{"formula": "NiO4W", "sg": "No. 13", "case": "-2% (001) biaxial strain", "xc": "GGA-PBEsol", "remark": "not the ground state", "volume per atom [Å3/atom]": 10, "measured": "unstrained NiO4W (P2/c): volume 10.65 Å³/atom (diffraction)"}